DFT results

According to HSE06, monoclinic Sr₂ThLi₂S₅ (space group C2/m, No. 12) has a calculated Eg (direct) of 2.753 eV.
According to LDA, rhombohedral As₂S₂Se (space group R3m, No. 160) has a calculated Eg (direct) of 0.463 eV.
According to B3PW91, orthorhombic CdZnHg₂STe₃ (space group Amm2, No. 38) (-1.6% biaxial strain in the (001) plane) has a calculated Eg (direct) of 0.992 eV.
According to HSE06, monoclinic MoO₂I₂ (space group Cc, No. 9) (on the lattice of MoO2Br2) has a calculated Eg (direct) of 0.855 eV.
At the AM05 level, trigonal InAl₃As₄ (space group P3m1, No. 156) (on the lattice of InAl3P4) shows a calculated Eg (direct) of 1.302 eV.
According to GW (G0W0 from r2SCAN), hexagonal SrTe (space group P6₃/mmc, No. 194) (+2.4% uniaxial strain along [11-20], other dimensions held) has a calculated Eg (direct) of 3.592 eV. Measurements on unstrained SrTe (Fm-3m) find a smallest direct gap of 3.6 eV (optical spectroscopy).
According to MGGAC, tetragonal HfZrGe₂O₈ (space group I4̄m2, No. 119) (+1.5% biaxial strain in the (100) plane) has a calculated Eg (direct) of 5.262 eV.
At the HSE06 level, tetragonal GaAsO₄ (space group I4̄, No. 82) (on the lattice of AlAsO4) shows a calculated Eg (direct) of 5.913 eV.
At the HSEsol+SOC level, monoclinic Cu₂ZnSnSe₃Te (space group Cm, No. 8) (-1.2% biaxial strain in the (001) plane) (remark: doubtful) shows a calculated Eg (direct) of 0.350 eV.
According to r2SCAN, Y2Se3 (space group Fddd) has a calculated Eg (direct) of 1.782 eV.
At the sX-LDA level, monoclinic KInSTe (space group Cc, No. 9) (on the lattice of AgInSTe) shows a calculated Eg (direct) of 1.805 eV.
According to r2SCAN+D3(BJ), hexagonal YFI₂ (space group P6₃/mmc, No. 194) (+3% biaxial strain in the (11-20) plane) has a calculated Eg (direct) of 2.974 eV.
At the PBEsol level, rhombohedral HgPb₃Se₃Te (space group R3m, No. 160) shows a calculated Eg (direct) of 0.922 eV.
According to rev-vdW-DF2, tetragonal Sr₂Ca₂SbBiO (space group I4mm, No. 107) (+2% uniaxial strain along [001], other dimensions held) has a calculated Eg (direct) of 0.844 eV.
At the r2SCAN0 level, bct Si (space group I4/mmm) (at 4 GPa) shows a calculated Eg (direct) of 1.632 eV. As measured, Si (phase not stated) at ambient pressure has a smallest direct gap of 3.4 eV (4 K).
At the r2SCAN level, YSc3O8 (space group Cm) shows a calculated Eg (direct) of 4.157 eV.
At the HSE06 level, rhombohedral Ra₂AsI (space group R3̄m, No. 166) (-3% uniaxial strain along [11-20], other dimensions held) shows a calculated Eg (direct) of 1.806 eV.
At the HISS level, Zn2SnTe2Se2 (space group P2) shows a calculated Eg (direct) of 0.968 eV.
At the PBEsol level, tetragonal BaMgAg₂Te₂F₂ (space group P4mm, No. 99) shows a calculated Eg (direct) of 0.264 eV.
According to vdW-DF-cx, rhombohedral ScInN₂ (space group R3̄m, No. 166) has a calculated Eg (direct) of 1.496 eV.
According to PBE0-1/3, monoclinic BiAlTe₃ (space group P2₁/m, No. 11) (on the lattice of BiSbTe3) (remark: doubtful: the k-mesh, or the interpolation on it, may be too coarse) has a calculated Eg (direct) of 1.513 eV.
According to HSE06, rhombohedral SrHfO₃ (space group R3̄, No. 148) (+2% biaxial strain in the (0001) plane) has a calculated Eg (direct) of 5.963 eV. In the lab, SrHfO3 (Pnma) shows a band gap of 6.1 eV (film, spectroscopic ellipsometry).
At the GW (G0W0 from r2SCAN) level, trigonal KNaTiF₆ (space group P312, No. 149) (+3% biaxial strain in the (10-10) plane, other dimensions held) shows a calculated Eg (direct) of 9.929 eV.
At the HSE06+D3(BJ) level, hexagonal NaSnAs (space group P6₃mc, No. 186) shows a calculated Eg (direct) of 1.034 eV. As measured, it has a smallest direct gap of 0.76 eV (powder, diffuse reflectance).